Simulation summary

r²SCAN+rVV10 gives Lu2O3 (110) on top of Sr2SnS4 (100) a separation work of 0.784 J m⁻², a shortest film–substrate distance of 2.30 Å and an interfacial dipole of 0.826 eV.
r²SCAN+rVV10 predicts that Fm-3m ThO2(110) on I-42d CuInS2(110) has a separation work of 1.28 J m⁻², a shortest film–substrate distance of 2.03 Å and an interfacial dipole of -2.80 eV.
DFT (r2SCAN) gives the a-SiO2/a-HfO2 interface with Zr–Ba oxide interlayer (cation ratio 75:25) (remark: a learned potential made the glass) an increase in stack thickness of 2.76 Å and a formation energy per cation from the crystalline oxide of -0.179 eV.
DD-r²SCANH with spin-orbit coupling gives AgCuAl2Te4 [I-4] a calculated energy band gap of 2.09 eV.
r²SCAN+rVV10 predicts that Nb (110) on top of CaMg2As2 (10-11) (remark: this method failed a lab check: work of separation) has a separation work of 1.44 J m⁻².
r²SCAN with HSE06 band edges predicts that the a-HfO2–Pt3V interface (remark: a learned potential made the glass; doubtful) has a ΦBp of 3.14 eV.
r²SCAN+rVV10 with HSE06 band edges gives P-62m Pd2Ge(10-10) on Pnma Ba3GeO(010) (remark: this method failed a lab check: a barrier's change between two metals on one substrate) a ΦBn of 0.723 eV and a ΦBp of -0.142 eV.
r²SCAN+rVV10 predicts that CaMg2N2 (0001) on top of Nb2O5 (001) has a separation work of 1.38 J m⁻², a shortest film–substrate distance of 1.85 Å and an interfacial dipole of -2.01 eV.
DFT (r2SCAN) gives the a-SiO2–Ti3Mo interface (remark: a learned potential made the glass) an effective work function of 3.86 eV, a separated-electrode WF of 3.52 eV and a work of separation W_sep without relaxation of 2.81 J m⁻².
r²SCAN+rVV10 predicts that CuSrSF [P4/nmm] has a calculated energy band gap of 2.09 eV. In experiments on CuSrSF (P4/nmm), the band gap is 3.1 eV.
r²SCAN+rVV10 with HSE06 band edges gives F-43m CdTe(110) on Cmcm La3TaO7(001) a valence-band offset (CdTe minus La3TaO7) of 0.960 eV and a conduction-band offset (CdTe minus La3TaO7) of -2.68 eV.
r²SCAN+rVV10 predicts that P-43n Ag3PO4(110) on Ibam SiSe2(010), fit 2 has a separation work of 0.479 J m⁻², a shortest film–substrate distance of 2.51 Å and an interfacial dipole of 0.715 eV.
r²SCAN+rVV10 predicts that Ag2BaS2 (0001) on top of Sr3GaN3 (0001) has a separation work of 1.43 J m⁻², a shortest film–substrate distance of 2.31 Å and an interfacial dipole of 1.04 eV.
r²SCAN+rVV10 with HSE06 band edges gives Au(111) on BiOCl(001) (matlockite structure) a ΦBn of 0.371 eV.
r²SCAN+rVV10 predicts that LuIr2 (110) on top of La2Zr2O7 (110) (remark: this method failed a lab check: work of separation) has a separation work of 1.42 J m⁻².
DFT (r2SCAN) predicts that Al2Pt2Sr [I4/mmm] has a ΔEf of -1.07 eV/atom.
r²SCAN+rVV10 predicts that P63mc MgTe(11-20) on I4/mmm Ba2ZnN2(110) has a separation work of 0.848 J m⁻², a shortest film–substrate distance of 2.08 Å and an interfacial dipole of 2.92 eV.
r²SCAN+rVV10 with HSE06 band edges predicts that Ca3SiO (100)/Mg2Si (110), fit 2 has a valence-band offset (Ca3SiO minus Mg2Si) of 0.864 eV and a conduction-band offset (Ca3SiO minus Mg2Si) of 0.880 eV.
r²SCAN+rVV10 gives CoPt (001) on top of LaFeO3 (100) a shortest film–substrate distance of 1.91 Å and an interfacial dipole of 0.346 eV.
DD-RSH-CAM gives Sc2Si2O7 [P21/c] a calculated Eg^dir − Eg (DD-RSH-CAM) of 0.04 eV.
r²SCAN+rVV10 with HSE06 band edges predicts that tetragonal ZrO2 (001)/TaON (100) has a valence-band offset (ZrO2 minus TaON) of -1.76 eV and a conduction-band offset (ZrO2 minus TaON) of 0.858 eV.
r²SCAN+rVV10 predicts that LaSe (100) on top of LaOS (201), fit 3 has a shortest film–substrate distance of 2.19 Å and an interfacial dipole of -0.345 eV.
r²SCAN+rVV10 predicts that Ag2MoO4 (111) on top of SrGa2Te4 (010) has a separation work of 1.26 J m⁻², a shortest film–substrate distance of 2.33 Å and an interfacial dipole of 1.71 eV.
r²SCAN+rVV10 predicts that an Ir (001)/TiN (110) stack has an ideal work of separation (W_sep) of 4.24 J m⁻², an effective work of adhesion min(W_sep, 2γ_metal) of 4.24 J m⁻², a contact angle (CA) of 78.9 ° and an interfacial spacing d of 2.00 Å.